* Ni₄AuAl₃ (#123), Pb_Al defect (site 1 of 3), substitution level 1/12: BLYP (remark: doubtful: it includes the strain energy of another functional's geometry) substitutional energy 3.61 eV
* β-Sr₂GeN₂: PET-OMAD-S (machine-learned potential) volume per atom 18.3 Å3/atom [expt.: Sr2GeN2 (P42/mbc): volume 18.74 Å³/atom (diffraction)]
* ScTiCo2 (Fm-3m), (110) surface, 6.4 Å film: PBEsol E_surf 1.94 J/m²
* PdTe (R-3m): LDA average DOS within approximately ±0.4 eV of the Fermi level 0.512 states/eV per atom
* SrCuInSe₃ (#11), (0 1 0) facet, film 4.0 angstroms in thickness: HISS+SOC calculated E_gap 2.91 eV
* Ba₆MgPbO₂ (#225): r²SCAN+D3(BJ) average DOS within approximately ±0.4 eV of the Fermi level 0.662 states/eV per atom
* Ta2NiSi2 (C2/m): HSE06 average DOS within approximately ±0.2 eV of the Fermi level 0.104 states/eV per atom
* TiGaAl (#141): r2SCAN a-axis length 3.937 angstrom, unit-cell parameter c 24.11 angstrom, crystallographic density D_x 5.138 g/cm³, average distance from each atom to its closest neighbor 2.684 angstrom, minimum interatomic distance 2.669 angstrom
* ZnCrNiO₄ (#74), S_O defect (next to 1 Cr, 2 Ni and 1 Zn), substitution level 1/16: r2SCAN substitutional energy 2.55 eV
* Hf₃Zn₃N (#227), Co_Zn defect (12-fold site), substitution level 1/12: PBEsol substitutional energy -0.06 eV
* delafossite cuprous aluminate (#166), Ir_Al defect, substitution level 1/7: SevenNet-0 (machine-learned potential) substitutional energy 6.86 eV
* Co4Pd3 (P3m1), Cd substituting for Pd (site 1 of 6), 16.7% Cd: LDA average DOS within approximately ±0.4 eV of the Fermi level 1.156 states/eV per atom, DOS spin polarization near E_F -60.86 %, net spin magnetization integrated over the cell 15.25 Bohr magnetons, largest single-site spin moment (m_max) 1.914 Bohr magnetons